- tetragonal Tb2MgGe2H [P4/mbm]: r2SCAN meta-GGA lowest principal value of ρ_e-ph at 300 K from the r2SCAN functional 27.76 μΩ·cm, resistivity ratio of the least conductive to the most conductive direction at the r2SCAN level 3.00, ρ_ph(77 K) from Ziman's formula with r2SCAN 8.23 μΩ·cm, temperature coefficient of the phonon-limited resistivity at 300 K in r2SCAN 0.378 % per K, Drude relaxation time at 300 K (r2SCAN) 12.5 fs, unscreened plasma frequency ω_p from the r²SCAN functional 2.80 eV
- orthorhombic Ag6Zn2Si [Imm2]: r2SCAN meta-GGA shear modulus μ 36 GPa, E 96 GPa
- orthorhombic AgNbO3 [Pmc21]: r2SCAN meta-GGA crystallographic density D_x 6.72 g/cc, cohesion energy 5.64 eV per atom; vs measured: AgNbO3 (perovskite type): density 6.782 g/cm³ (X-ray cell volume)
- monoclinic Mg4NiO5 [C2/m], temperature: 300: Boltzmann equation in r²SCAN+U average phonon linewidth-to-frequency ratio at 300 K from the Boltzmann transport equation with r2SCAN+U 0.85 %, wave-like tunneling fraction of the lattice thermal conductivity at 300 K from the Boltzmann transport equation with r2SCAN+U 2.44 %
- cubic Sr4Ga6O12Te [I-43m]: r2SCAN meta-GGA crystallographic density D_x 4.06 g/cc, decomposition energy ΔE_d (compound minus competing phases) 33 meV atom⁻¹, cohesion energy 5.02 eV per atom
- orthorhombic ordered Ga0.5Al0.5I2 [Pna21]: HSE06 hybrid DFT theoretical E_gap 3.63 eV
- tetragonal V2Fe6Co [I4/mmm]: r2SCAN meta-GGA net magnetic moment μ 1.52 μB/atom
- orthorhombic Cu2NiO3 [Pmmn]: r²SCAN+U phonon mean free path at 50% cumulative lattice thermal conductivity at 300 K (BTE, r2SCAN+U) 107.4 nm, four-phonon contribution to the total scattering rate of heat-carrying phonons at 300 K (BTE, r2SCAN+U) 6.9 %
- tetragonal Ba12Hf6Zr5TiO36 [P4/mmm]: r2SCAN meta-GGA (remark: without LO-TO splitting) highest Γ-point phonon frequency 810 cm-1
- tetragonal Bi8TiF6 [P4212]: r2SCAN meta-GGA net magnetic moment μ 0.00 μB/atom
- orthorhombic Rb4Hf2(O2)F10 [Pnnm]: the Bethe-Salpeter equation for an X-ray absorption spectrum (on r²SCAN's bands) σ_abs at the first O K-edge XAS peak (BSE) 5.99 Mb
- tetragonal Ti2FeNiAs2 [I-42d]: r²SCAN with the gap of HSE06, with independent particles extinction coefficient k of the film at 365 nm 2.66, film RI at 365 nm 3.58
- WBO3 [P63/m]: Boltzmann equation in r²SCAN+U wave-like tunneling fraction of the lattice thermal conductivity at 300 K from the Boltzmann transport equation with r2SCAN+U 0.68 %, average phonon linewidth-to-frequency ratio at 300 K from the Boltzmann transport equation with r2SCAN+U 1.04 %
- Ra2LuPaO6 [Fm-3m]: PBE0 (remark: without LO-TO splitting) highest Γ-point phonon frequency 774 cm-1
- Cd2Hf7O16 [R-3]: HSE06 hybrid DFT theoretical E_gap 4.35 eV
- CuHg2GaTe4 [I-42m]: r²SCAN+rVV10 mean atomic volume 30.6 Å³ per atom
- orthorhombic K5AlO4 [Pbca]: r2SCAN meta-GGA mean atomic volume 18.5 Å³ per atom
- PdBi2 [I4/mmm]: optB86b-vdW mean atomic volume 24.7 Å³ per atom; vs measured: volume 24.46 Å³/atom (diffraction)
- hexagonal TaB2 [P63/mmc]: r2SCAN meta-GGA crystallographic density D_x 10.77 g/cc, cohesion energy 7.07 eV per atom, density of states at the Fermi level 0.534 per eV per atom; vs measured: TaB2 (AlB2 type, P6/mmm): density 12.6 g/cm³ (X-ray density); TaB2 (hexagonal, P6/mmm): cohesive energy 7.37 eV per atom (atomization energy from thermochemical data at 298 K)
- orthorhombic Ag2SiSeS2 [Cmc21], (100) face: r²SCAN+rVV10 surface energy 0.29 J/m²
- MgGa4Al7Nb3O24 [Cm]: r2SCAN meta-GGA mean atomic volume 10.8 Å³ per atom
- rhombohedral Li7Nb7WO24 [R3]: r²SCANh mean atomic volume 11.5 Å³ per atom
- monoclinic ScGaO3 [C2/m], temperature: 300, grain: 20: r2SCAN meta-GGA phonon thermal conductivity κ_ph in the direction where it is highest, from the Boltzmann equation with r2SCAN at 300 K 32.15 W/(m·K), lattice contribution to the thermal conductivity at 300 K (directional average, single isotope per element, r2SCAN + BTE) 22.21 W/(m·K), 4ph scattering rate Γ_4ph normalised by the total rate for heat-carrying modes at 300 K (BTE with r2SCAN force constants) 4.0 %, κ-weighted median phonon MFP (r2SCAN, BTE, 300 K) 61.3 nm, κ_L along a at 300 K (BTE, r2SCAN) 15.38 W/(m·K), b-axis lattice thermal conductivity at 300 K from the Boltzmann transport equation with r2SCAN 32.15 W/(m·K)
- monoclinic Cu2Al2Te3Se [C2]: PBEsol, with the gap widened to HSE06's electronic part of the relative permittivity after widening the bandgap to that of HSE06 7.9, static dielectric constant with the band gap corrected to the HSE06 value 9.5
- rutile-type IrO2: r2SCAN meta-GGA net magnetic moment μ 0.00 μB/atom
- rhombohedral Sn13Te10S3 [R3], temperature: 300: r²SCAN+rVV10 lattice thermal conductivity along [001] at 300 K obtained by solving the BTE with r2SCAN force constants 0.59 W/(m·K)
- SnBi2Sb2 [R-3m]: G₀W₀@r²SCAN hot-electron lifetime at 2 eV (G0W0) 8.9 fs, electron IMFP at 2 eV (G0W0) 12.7 nm, electron IMFP at 5 eV (G0W0) 2.6 nm, G0W0 quasiparticle lifetime of holes 2 eV below the Fermi level 7.4 fs, inelastic scattering length of holes at 2 eV in the G0W0 approximation 8.2 nm
- tetragonal InGa5N6 [P-4m2]: r²SCAN, harmonic r2SCAN frequency of the lowest optical mode at Γ (negative values denote imaginary frequencies) 90 cm-1, highest zone-centre mode frequency from r²SCAN, neglecting LO–TO splitting 703 cm-1, lowest cell-doubling phonon frequency (r2SCAN, negative if imaginary) 51 cm-1, softest unstable phonon frequency calculated with the r2SCAN functional (negative, or 0 if there is none) 0 cm-1, upper limit of the r2SCAN phonon spectrum 711 cm-1, mean vibrational frequency from the r²SCAN functional 404 cm-1
- orthorhombic Cs3VTe3S [Pnma]: r²SCAN+rVV10 mean atomic volume 41.5 Å³ per atom
- trigonal ordered MgTe0.8Se0.2 [P3m1]: HSE06 hybrid DFT theoretical E_gap 2.71 eV
- tetragonal V3SbO10 [P4/n]: r²SCAN+rVV10 net magnetic moment μ 0.00 μB/atom
- tetragonal CuBeO2 [P42/mmc]: r²SCAN+U net magnetic moment μ 0.00 μB/atom